Simulation summary

DFT (PBEsol) predicts that cubic BaPbO3 [Pm-3m] has an average volume per atom of 15.7 Å^3/atom. In experiments on BaPbO3 (C2/m), the volume is 15.47 Å³/atom (diffraction).
GFN1-xTB (tight binding) gives rhombohedral In6PAs5 [R3] an average volume per atom of 27.8 Å^3/atom.
r²SCAN+D3(BJ) gives triclinic WSeTe [P1] an average volume per atom of 24.0 Å^3/atom.
TM gives hexagonal Hf4AuZnC2 [P-6m2] an average volume per atom of 16.0 Å^3/atom.